Computed values

At the PBE level, monoclinic HfO₆SnSr₂ (C2/m, no. 12) (under an applied pressure of 3 GPa) shows a cell volume per atom of 14 Å^3/atom.
At the PET-OMat-S (machine-learned potential) level, beta-quartz O₂Si (uniaxial strain ε = -0.75% along [11̄00]) shows a cell volume per atom of 14 Å^3/atom. Experiment gives unstrained O2Si (P6222) a volume of 13.23 Å³/atom (diffraction).
According to EAM (force field), FeCoPtNi (Pmmm) has a cell volume per atom of 12 Å^3/atom.
According to PBEsol, NaScN2I2 (P4/mbm) has a cell volume per atom of 28 Å^3/atom.
According to PET-OMat-S (machine-learned potential), monoclinic SSe₂Sn₄Te (Cm, no. 8) has a cell volume per atom of 29 Å^3/atom.
According to PET-MAD-S 1.6 (machine-learned potential), CsCl-type MgSc (uniaxial strain ε = +1.6% along [110]) has a cell volume per atom of 24 Å^3/atom.
At the PBEsol level, tetragonal C₂HfTi (P4/mmm, no. 123) shows a cell volume per atom of 11 Å^3/atom.
According to LDA, rhombohedral Cl₃Y (R3̄, no. 148) (under an applied pressure of 1 GPa) has a cell volume per atom of 26 Å^3/atom. In the lab, Cl3Y (C2/m) at ambient pressure shows a volume of 31.05 Å³/atom (diffraction).